DFT results

According to PBE0, InZnGeN₃ [Cc, no. 9] has a theoretical lowest direct bandgap of 2.903 eV. At the PET-OMAD-S (machine-learned potential) level, ordered Ga₀.₆Al₀.₄P₀.₆As₀.₄ [R3m, no. 160] shows a frequency of the lowest Γ-point optical mode (negative values denote imaginary frequencies) of 48.83 cm-1. At the AM05+U level, MoZnF₆ [R3̄, no. 148] shows a theoretical VBM–CBM gap of 0.00 eV. At the r²SCAN level, Sn2Cd2S3Te [P4mm] shows a heat of formation of -0.43 eV atom⁻¹. According to HSE06@PBE, PbTlI₃ [Cmcm, no. 63] (+2.4% biaxial strain in the (001) plane) has a theoretical lowest direct bandgap of 2.730 eV. Experiment gives unstrained PbTlI3 (Cmcm) a band gap of 2.3 eV. According to OFR2, MnP-type ZrTe has a mean density of states in a window of roughly ±0.2 eV centred on EF of 0.407 states/eV per atom. According to vdW-DF3-opt2, Ir₄AgNi₂ [Imm2, no. 44] has a cell volume per atom of 13.7 Å3/atom. At the LDA+SOC level, Sn₂Fe [Fddd, no. 70] shows a mean density of states in a window of roughly ±0.4 eV centred on EF of 0.811 states/eV per atom, a largest on-site spin moment of 1.854 Bohr magnetons and a largest absolute orbital contribution to an atom's magnetic moment of 0.082 Bohr magnetons. Measurements on Sn2Fe (I4/mcm) find an ordered moment of 1.7 μB (for Fe, 5 K, magnetic structure in MAGNDATA).